intermetallic MnFePt6 [Fm-3m, #225] by PET-OMat-S (machine-learned potential) → volume 15 Å³ per atom
lanthanum boride LaB2 [P6/mmm, #191], under biaxial strain of +3% in the (11-20) plane by PET-MAD-S 1.6 (machine-learned potential) → lowest optical phonon at the zone centre (negative if imaginary) 213.8 cm⁻¹
SnSi3 [P-4m2] by GW (G0W0@PBE) → calculated smallest direct gap 0.918 eV
molybdenum chromium nitride Mo3CrN4 [C2/m, #12], at 10 GPa by DFT (PBEsol) → volume 9 Å³ per atom
Li16 N8 O1 Ta2 [R-3, #148] by HSE06@PBE → calculated band gap 4.5 eV
zinc cadmium tin oxide Zn2Cd3Sn3O8 [P4mm, #99] by r2SCAN+rVV10 → density of states within about 0.4 eV of the Fermi level 0.172 states/eV per atom
Cr3B4 [Immm], +2% biaxial strain in the (001) plane by DFT (PBE) → volume 8 Å³ per atom [experiment: unstrained Cr3B4 (Immm): volume = 8.20 Å³/atom (diffraction)]
C1 N2 Ta3 [Amm2, #38], under biaxial strain of +1.5% in the (010) plane by DFT (PBE) (remark: doubtful: the average over energy may be far from the value at the Fermi level itself, and can even change the other way) → density of states within about 0.2 eV of the Fermi level 0.220 states/eV per atom
Pb2ZrSnO6 [Cm] by DFT (r2SCAN) → shortest distance from Pb to another atom 2.409 Å
copper lead oxide Cu2PbO2 [C2/c, #15], +3.38% shear deformation between [001] and [010] by DFT (PBEsol) → mean electron effective mass 0.40 electron masses
C2 Si1 W1 [P3m1, #156] by DFT (r2SCAN) (remark: doubtful: it includes the strain energy of another functional's geometry) → formation energy 0.2 eV per atom
As1 F6 K1 Rb2 [Fm-3m, #225], +0.75% shear deformation between [001] and [110] by DFT (PBEsol) (remark: doubtful) → hole mass (harmonic mean over directions) 1.910 m_e
C11b NbSi2 [I4/mmm] by SevenNet-l3i5 (machine-learned potential) (remark: without LO-TO splitting) → highest zone-center phonon frequency 394 cm⁻¹
silver tantalum arsenide AgTaAs2 [R-3m, #166] by PET-OMAD-S (machine-learned potential) → elastic constant C11 96.65 GPa, elastic constant C12 63.89 GPa, elastic constant C13 90.74 GPa, elastic constant C33 165.5 GPa, elastic constant C44 2.13 GPa
Ge1 Si5 Sn2 [P3m1, #156] by DFT (PBEsol) → lowest optical phonon at the zone centre (negative if imaginary) 31.31 cm⁻¹
Ge1 Mg2 S6 Ti1 [R3, #146] by DFT (PBE) (remark: doubtful: the gap is so narrow that the bands may be inverted) → mean electron effective mass 0.31 electron masses